## orthorhombic SrGa₂B₂O₇ in Cmcm
r2SCANh results
static dielectric constant: 9

## monoclinic Li₂SO₄
DD-r2SCANH results
calculated bandgap: 11.2 eV

## perovskite LuGaO3 in Pnma, (121) surface
r²SCAN results
E_surf: 1.5 J/m2

## LaNi3Si2 in P63/mmc
r²SCAN results
incompressibility: 135 GPa

## tetragonal Ag₂CuAsTe₄ in I4̄
r²SCAN results
daylight transmittance at a film thickness of 10 nm: 37 %
−ε1/ε2 at 633 nm: 0.00
R at 633 nm: 36 %
polarised reflectance contrast ΔR at 633 nm: 8 points
redness minus yellowness (a* − b*): -7.0

## hexagonal PrRh₆P₄ in P6̄, (202̄1)-oriented surface
r²SCAN results
E_surf: 1.3 J/m2

## tetragonal KSrNb₂O₆ in P4/mmm, (001)-oriented surface
r²SCAN results
E_surf: 1.0 J/m2

## gugiaite (Ca₂BeSi₂O₇), (102)-oriented surface
r²SCAN results
E_surf: 1.2 J/m2

## triclinic AgZrF₆ in P1̄
r²SCAN results
formation energy per atom: -3.0 eV atom⁻¹

## orthorhombic Ho₃Ni₂Sn₃ in Cmcm
r²SCAN results
cell volume per atom: 22 A^3/atom

## wurtzite-derived Zn₂PN₃
an optimally tuned hybrid with spin-orbit coupling results
calculated bandgap: 4.7 eV
observed: band gap 4.2 eV (powder, N K-edge X-ray emission and absorption spectroscopy)

## orthorhombic Mn₄Fe₃Al in Immm
r²SCAN results
formation energy per atom: -0.1 eV atom⁻¹

## orthorhombic ordered Hg₀.₇₅Cd₀.₂₅Se in Pmn2₁
r2SCAN+rVV10 results
formation energy per atom: -0.3 eV atom⁻¹

## triclinic Li₂Mg₂Ge₅O₁₃ in P1̄
r²SCAN results
mass density: 3.83 g/cm^3
ΔE vs. competing phases: 70 meV per atom
cohesive energy per atom: 4.93 eV atom⁻¹

## rhombohedral CdGa₄As₄S in R3m
GLLB-SC results
calculated Eg,dir − Eg (GLLB-SC): 0.00 eV

## trigonal Ca₃Bi₂ in P3̄m1
r2SCAN+rVV10 results
total magnetic moment per atom: 0.0 μB per atom